First-principles data

formula & symmetry & case & theory & transverse speed of sound in a polycrystal [km/s] & elastic Debye temperature [K] & observed \\
\hline
GaBAsSb & R3m & +2.4% biaxial strain in the (0001) plane & PBEsol & 3.169 & 376.7 & - \\
CuAu-I Al$_{0.5}$Ga$_{0.5}$As & - & - & PBEsol & 3.029 & 353.1 & - \\
La$_{3}$YAs$_{4}$ & Pm-3m & - & PBEsol & 2.678 & 293.6 & - \\
CaGe & Cmcm & - & PBEsol & 3.074 & 350.4 & - \\
Lu$_{3}$TiH$_{8}$ & Pm-3m & - & PBEsol & 2.810 & 441.1 & - \\
ordered Sc$_{0.5}$Ga$_{0.5}$N & R-3m & +1% biaxial strain in the (0001) plane & PBEsol & 4.116 & 626.3 & - \\
L12 Pt$_{3}$Zn & - & - & PBEsol & 2.136 & 292.8 & - \\
Be$_{3}$ZnTe$_{4}$ & P-43m & - & PET-OMAD-S (machine-learned potential) & 2.594 & 298.5 & - \\
AlBAs$_{2}$ & R3m & - & PBEsol & 3.724 & 467.1 & - \\
GaAlO$_{3}$ & R3m & -1% biaxial strain in the (0001) plane & PBE+D3(BJ) & 3.229 & 492.1 & - \\
ZnO & F-43m & +0.75% biaxial strain in the (001) plane & PBEsol & 2.617 & 386.0 & unstrained ZnO (P63mc): transverse speed of sound 2.84 km/s (Voigt-Reuss-Hill average of measured elastic constants), Debye temperature 416 K \\
ordered In$_{0.5}$Al$_{0.5}$N & R3m & +0.5% biaxial strain in the (0001) plane & PBEsol & 3.703 & 524.1 & - \\
Zn4TeSe3 & P-43m & - & PET-OMAD-S (machine-learned potential) & 2.212 & 256.0 & - \\
ordered Cd$_{0.5}$Hg$_{0.5}$Se & P-4m2 & - & LDA & 1.471 & 163.3 & - \\
GaAl$_{2}$P$_{2}$As & I-4m2 & - & SCAN & 3.918 & 468.5 & - \\
ordered Mg$_{3}$Sb$_{0.5}$As$_{1.5}$ & Cm & - & PET-OMAD-S (machine-learned potential) & 2.239 & 266.1 & - \\
K$_{4}$IF$_{3}$ & Pm-3m & - & PBE+D3(BJ) & 2.182 & 237.0 & - \\
Al$_{3}$AsSb$_{2}$ & P3m1 & - & LAK & 3.085 & 334.0 & - \\
wurtzite AlSb & P63mc & - & PBEsol & 2.580 & 277.4 & AlSb (F-43m): transverse speed of sound 2.84 km/s; AlSb (zincblende, F-43m): Debye temperature 292 K (300 K) \\
Tl$_{2}$InGaSe$_{4}$ & I-42m & - & PET-MAD-S 1.6 (machine-learned potential) & 1.366 & 150.0 & - \\
ordered Cd$_{0.75}$Hg$_{0.25}$S & P-43m & - & PET-OMAD-S (machine-learned potential) & 1.714 & 197.2 & - \\
ordered Cs$_{0.75}$K$_{0.25}$Cl & Pm-3m & - & PBE & 1.515 & 145.1 & - \\
Hf$_{2}$Ni$_{2}$SnGe & P-4m2 & - & PBEsol & 2.852 & 365.1 & - \\
GaAs & - & -0.5% uniaxial strain along [110] & PBEsol & 2.850 & 332.9 & unstrained GaAs (F-43m): transverse speed of sound 3.35 km/s (single crystal, 300 K, piezoelectrically active shear mode), Debye temperature 360 K (300 K) \\